Simulation summary

GGA-PBEsol run on MnCaBa₂O₆ (Fm3̄m) finished: E_f = -2.39 eV/atom
r²SCAN run on Ni₃Ti (Fm3̄m) finished: E_f = -0.28 eV/atom [observed: Ni3Ti (P63/mmc): formation enthalpy = -168.8 kJ/mol (298 K, direct synthesis calorimetry)]